Simulation summary

We ran DFT (r2SCAN) on AlGa2BP4 (P3m1) (remark: without LO-TO splitting) and found that its top zone-centre optical mode is 694 cm^-1.

When GaAl2P2As (P3m1) is calculated with CHGNet 0.3.0 (machine-learned potential), the atomic volume is 21.7 Å³/atom.

We ran DFT-PBEsol on HgNa2SiS3Se (Cm) (remark: without LO-TO splitting) and found that its top zone-centre optical mode is 533 cm^-1.

When Ta3NbW4 (Cmmm) is calculated with PET-MAD-S 1.6 (machine-learned potential), the enthalpy of formation is -0.07 eV/atom.

We ran DFT (r2SCAN) on PdTlKCl3Br (Pm) (remark: doubtful) and found that its reciprocal of the direction-averaged inverse hole effective mass is 1.470 m_e.

We ran rVV10 on Ge2PtS6 (C2/m) and found that its ⟨d⟩ from the Ge site to its 6 NNs is 2.463 Å.

We ran SevenNet-0 (machine-learned potential) on NiGdAs (P63/mmc) and found that its atomic volume is 18.8 Å³/atom.

We ran hybrid DFT (HSE06) on Tl2HSBr (P21/m) (+1% [100] uniaxial strain) and found that its calculated E_g (direct) is 2.522 eV.

When GaAlMg2As2O2 (Pc) is calculated with DFT-PBEsol, the enthalpy of formation is -1.36 eV/atom.

When AgCu2 (P63/mmc) is calculated with vdW-DF3-opt2, the atomic volume is 13.6 Å³/atom.

We ran DFT (LDA) on Ir2O3 (R-3c) and found that its atomic volume is 10.7 Å³/atom.

When AlZnTa2 (Amm2) (biaxially strained by +2% in the (001) plane) is calculated with DFT-PBEsol, the atomic volume is 16.4 Å³/atom.

We ran DFT (r2SCAN) on ZnSrO2 (R-3m) (biaxially strained by -2.4% in the (0001) plane) and found that its calculated band gap is 2.76 eV. As measured, ZnSrO2 (Pnma) has a band gap of 3.95 eV (nanostructure, optical absorption edge).

We ran PET-OMAD-S (machine-learned potential) on NaCl-type CsF (+1.6% axial strain along [001] at fixed cross-section) and found that its elastic strain energy is 0.931 meV per atom and its applied uniaxial stress (σ > 0 for tension) is 0.676 GPa.

When V4MoSc (F-43m) is calculated with AM05+SOC, the calculated band gap is 0.00 eV.

When Nb4S3Se5 (P3m1) (-1.2% [1-100] uniaxial strain) is calculated with r²SCAN+D3(BJ), the mass density is 5.652 g/cm^3, the mean NN distance is 2.526 Å, the shortest Se nearest-neighbour distance is 2.578 Å, the maximum distance from Se to its first-shell neighbors is 2.609 Å and the mean strain normal to the load axis is 0.297 %.

When Ni2VZrGe4 (P4mm) (in the ZrTiNi2Ge4 lattice) is calculated with DFT (LDA), the electronic density of states near the Fermi level (within about 0.2 eV) is 0.883 states/eV per atom and the maximum site-projected spin moment is 0.000 μ_B.

We ran hybrid DFT (HSE06) on Pt4Cr (I4/m) (remark: not the ground state) and found that its calculated band gap is 0.00 eV.

We ran hybrid DFT (HSE06) on Hf2Pt2GeSn (R3m) and found that its calculated E_g (direct) is 1.982 eV.

We ran rVV10 on ZrTe2 (P63mc) (on the lattice of TiTe2) (remark: without LO-TO splitting) and found that its top zone-centre optical mode is 230 cm^-1.

When AuSrO2 (C2/m) is calculated with r²SCAN+D4, the average high-frequency dielectric constant is 5.833 and the directionally averaged long-wavelength refractive index is 2.415.

When Ni2FeTe4 (C2/m) is calculated with hybrid DFT (HSE06), the atomic volume is 19.8 Å³/atom.

When wurtzite BP (P63mc) (-0.8% [11-20] uniaxial strain) is calculated with DFT-PBEsol (remark: without LO-TO splitting), the top zone-centre optical mode is 817 cm^-1. Measurements on unstrained BP (zinc blende, F-43m) find a highest zone-centre phonon of 794 cm⁻¹ (300 K, Raman scattering).

When CuPt-ordered InAlP2 (R3m) (at 1 GPa) is calculated with DFT (r2SCAN), the unit-cell edge length a is 4.001 Å, the lattice constant c is 19.65 Å, the mass density is 3.727 g/cm^3, the mean NN distance is 2.401 Å, the shortest P nearest-neighbour distance is 2.345 Å and the maximum distance from P to its first-shell neighbors is 2.547 Å.

When BaRhIrSn2 (I-4m2) is calculated with DFT (r2SCAN), the atomic volume is 24.2 Å³/atom.

When Mg3CdSe4 (Pmm2) is calculated with PBEsol+D3(BJ), the static dielectric constant κ is 7.7.

We ran DFT (r2SCAN) on MoMgO4 (I41/amd) and found that its calculated band gap is 4.12 eV. When MoMgO4 (C2/m) is measured, the band gap is 4.97 eV (single crystal, optical absorption edge).

When MgGeBi2 (I-42d) is calculated with SG4, the atomic volume is 33.8 Å³/atom.

We ran DFT (r2SCAN) on Ga2Al3CoNb3 (P-62m) and found that its net magnetization is 0.21 μ_B/atom.

When CdHg3SeTe3 (Pmm2) is calculated with DFT (LDA), the calculated band gap is 0.00 eV.

When BiSr2H2 (I4/mmm) (in the Sr2BiF2 lattice) is calculated with hybrid DFT (HSE06) (remark: without LO-TO splitting), the top zone-centre optical mode is 913 cm^-1.

When Zn2CdTe3 (Cmc21) is calculated with DFT-PBEsol (remark: doubtful), the average high-frequency dielectric constant is 8.770, the direction-averaged lattice contribution to the thermal conductivity at 300 K is 5.409 W/(m·K), the isotropic average of the lattice thermal conductivity tensor at 300 K in the absence of isotopic disorder is 5.510 W/(m·K) and the directionally averaged long-wavelength refractive index is 2.962.